Within BLYP, HfIr₂In (I4/mmm) is found to have a volume of 18 Å³/atom.
BaPtGa3 (I4mm) was studied in HSE12s, where its volume equals 22 Å³/atom.
Within LDA, CdGaAsS (R3m) is found to have an electron effective mass of 0.05 m_e.
Ta₂MoPt (Fm3̄m) was studied in HSE06 (remark: without LO-TO splitting), where its highest zone-center phonon equals 224 cm-1.
HfCoCuSi₂ (I4̄m2) (same cell size and shape as HfRhCuSi₂) was studied in r²SCAN+rVV10, where its density of states within about 0.2 eV of the Fermi level equals 0.656 states/eV per atom.
Within EAM (force field), Ag₂Cu₅ (I4/mmm) is found to have an elastic constant C44 of 63.88 GPa, a Poisson's ratio (Hill average) of 0.383, a longitudinal speed of sound in a polycrystal of 4.088 km/s, a transverse speed of sound in a polycrystal of 1.783 km/s and an elastic Debye temperature of 250.0 K.
Within rSCAN, GaAl₂P₂As (P3m1) ([112̄0] axis strained uniaxially by +2%) is found to have a calculated band gap of 1.6 eV.
Within LDA+SOC, HfSnPt₃Se₁₀ (P3m1) (under 1.5 GPa pressure) is found to have a density of states within about 0.4 eV of the Fermi level of 0.212 states/eV per atom.
Within r2SCAN, CsLuSeTe (R3m) is found to have an electron effective mass of 0.44 m_e.
Sb₂Se₂Te (R3m) ([0001] axis strained uniaxially by -0.5%) was studied in r²SCAN0 (remark: doubtful: the step to a band edge, which was taken from another method's bands, may not hold here), where its calculated smallest direct gap equals 0.781 eV.
Within HSE06, niobium disilicide (Cmcm) (+2.4% (001) biaxial strain) is found to have a calculated band gap of 0.0 eV. Measurements on unstrained NbSi2 (P6222) find a band gap of 0 eV (a metal, no gap).
Within r2SCAN, ZrNbSi (Ima2) is found to have a formation energy of -0.7 eV/atom.
AgAl₅ (Pmmm) was studied in HSEsol, where its density of states within about 0.2 eV of the Fermi level equals 0.276 states/eV per atom.
Within r2SCAN, O3-type sodium cobalt oxide is found to have a highest zone-centre vibration of the computed cell of 599.6 cm⁻¹.
Within SevenNet-0 (machine-learned potential), MgMoN₂ (P6₃/mmc) (shear strain of +4.5% between the [0001] and [112̄0] directions) is found to have an energy relative to the unstrained cell of 5.815 meV/atom and a shear stress of 4.250 GPa.
CoCu₂Pd₂ (P3m1) (under 16 GPa pressure) was studied in PBEsol, where its volume equals 13 Å³/atom.
ordered Na₀.₅Li₀.₅O (P6̄m2) was studied in HSE06, where its volume equals 11 Å³/atom.
Within rVV10, C₆H₄ClNO₂ (P1) (under 4 GPa pressure) is found to have a lowest optical phonon at the zone centre (negative if imaginary) of 91.75 cm⁻¹.
ordered BeS₀.₅Se₀.₅ (P4̄m2) ([110] axis strained uniaxially by +1.6%) was studied in PBEsol, where its energy relative to the unstrained cell equals 1.263 meV/atom and its uniaxial stress, positive in tension equals 1.803 GPa.
LaNi2Si (R-3m) was studied in MACE-MPA-0 (machine-learned potential), where its volume equals 18 Å³/atom. As measured, it has a volume of 17.63 Å³/atom (293 K, diffraction).
SiGeO4 (P1) was studied in r²SCAN+D3(BJ)-ATM (remark: doubtful: it includes the strain energy of another functional's geometry), where its formation energy equals -2.4 eV/atom.
ordered GeS₀.₂₅Se₀.₂₅Te₀.₅ (R3m) (under 1.5 GPa pressure) was studied in PET-MAD-S 1.6 (machine-learned potential), where its volume equals 24 Å³/atom.
Cs₂TiF₄Cl₂ (C2/m) (under 1 GPa pressure) was studied in HISS, where its calculated smallest direct gap equals 5.674 eV.
Within HSE06, MgCu₂Ga (C2/m) is found to have a volume of 14 Å³/atom.
ordered Sr₀.₅Ca₀.₅BiO₃ (R3) (-1.5% (101̄0) biaxial strain) was studied in PBEsol, where its volume equals 15 Å³/atom.
Within PET-OMAD-S (machine-learned potential), K₂ZnCdSTe₂ (Cm) is found to have a bulk modulus of 20 GPa.
YZrInGa (F4̄3m) was studied in SOGGA, where its volume equals 22 Å³/atom.
Ti2CuAl9 (P-3m1) was studied in LDA, where its volume equals 15 Å³/atom.
CsCl-type rhodium aluminide (uniaxial ε_[110] = +2%, ε_⊥ = 0) was studied in PBEsol (remark: without LO-TO splitting), where its highest zone-center phonon equals 290 cm-1.
TaAu2 (P6/mmm) was studied in HSE06, where its density of states within about 0.2 eV of the Fermi level equals 0.234 states/eV per atom, its mean Fermi velocity equals 7.739 10⁵ m/s, its shear modulus (Hill average) equals 69.93 GPa, its Young's modulus (Hill average) equals 188.5 GPa, its elastic constant C11 equals 333.8 GPa and its elastic constant C12 equals 172.2 GPa.
Within vdW-DF3-opt2, Ga4PAsSb2 (Pmm2) is found to have a lowest optical phonon at the zone centre (negative if imaginary) of 55.19 cm⁻¹.
ScAu₄ (I4/m) was studied in LAK, where its density of states within about 0.4 eV of the Fermi level equals 0.302 states/eV per atom.